Compound; Symmetry; Functional; Remark; Result; experiment
K2CaZr(C2O4)4·8H2O; I-4, tetragonal; hybrid DFT (HSE06); -; "electronic part of the relative permittivity (εel) 2.33; index of refraction (n) 1.53; birefringence Δn 0.001; below-gap reflectance 0.044; electronic polarizability 40.5 Å³ per formula unit"; -
MgZrWO6; P4_2nm, tetragonal; DFT (r2SCAN); -; "electronic part of the relative permittivity (εel) 4.86; ionic dielectric constant ε_ion 34.5; index of refraction (n) 2.20; birefringence Δn 0.072; below-gap reflectance 0.141; electronic polarizability 14.0 Å³ per formula unit"; -
Ag2HgGeTeS3; Cm, monoclinic; r2SCAN and r2SCAN+rVV10; -; "electronic part of the relative permittivity (εel) 9.04; ionic dielectric constant ε_ion 6.18; index of refraction (n) 3.01; birefringence Δn 0.073; below-gap reflectance 0.251; electronic polarizability 33.9 Å³ per formula unit"; -
La3MoO7; Pmn21; r2SCAN+U and PBEsol+U; has imaginary modes; "electronic part of the relative permittivity (εel) 5.54; index of refraction (n) 2.35; birefringence Δn 0.183; below-gap reflectance 0.163; electronic polarizability 23.6 Å³ per formula unit; highest polar LO phonon frequency 732 cm^-1"; -
CsZn2HP2O8; Cmce, orthorhombic; hybrid DFT (HSE06); -; "electronic part of the relative permittivity (εel) 2.45; index of refraction (n) 1.56; birefringence Δn 0.019; below-gap reflectance 0.048; electronic polarizability 15.9 Å³ per formula unit"; -
KGaP4O12; C2/m; hybrid DFT (HSE06); -; "electronic part of the relative permittivity (εel) 2.26; index of refraction (n) 1.50; birefringence Δn 0.015; below-gap reflectance 0.041; electronic polarizability 18.4 Å³ per formula unit"; -
Sn2P2S6; R-3; hybrid DFT (HSE06); -; "electronic part of the relative permittivity (εel) 7.08; index of refraction (n) 2.66; birefringence Δn 0.782; below-gap reflectance 0.206; electronic polarizability 38.4 Å³ per formula unit"; Sn2P2S6 (Pc): refractive index = 2.8 (single crystal, at 1313 nm)
MgAl2Te4; I-42m, tetragonal; r2SCAN and r2SCAN+rVV10; -; "electronic part of the relative permittivity (εel) 6.39; ionic dielectric constant ε_ion 2.22; index of refraction (n) 2.53; birefringence Δn 0.073; below-gap reflectance 0.188; electronic polarizability 34.3 Å³ per formula unit"; -
thorium nitride chloride; P4/nmm, tetragonal; DFT (r2SCAN); -; "electronic part of the relative permittivity (εel) 5.45; ionic dielectric constant ε_ion 17.2; index of refraction (n) 2.33; birefringence Δn 0.188; below-gap reflectance 0.160; electronic polarizability 8.35 Å³ per formula unit"; -
B1 lithium hydride; -; DFT (r2SCAN); -; "electronic part of the relative permittivity (εel) 3.89; ionic dielectric constant ε_ion 9.52; index of refraction (n) 1.97; birefringence Δn 0.000; below-gap reflectance 0.107; electronic polarizability 1.88 Å³ per formula unit"; electronic permittivity = 3.6 (low temperature), refractive index = 1.9 (prism indices at 436-589 nm extrapolated to infinite wavelength)
LiSrBi; Pnma; hybrid DFT (HSE06); -; "electronic part of the relative permittivity (εel) 10.1; index of refraction (n) 3.17; birefringence Δn 0.075; below-gap reflectance 0.271; electronic polarizability 15.4 Å³ per formula unit"; -
TiAs2O7; P21/c; DFT (r2SCAN); -; "electronic part of the relative permittivity (εel) 3.71; ionic dielectric constant ε_ion 9.60; index of refraction (n) 1.93; birefringence Δn 0.058; below-gap reflectance 0.100; electronic polarizability 15.5 Å³ per formula unit"; -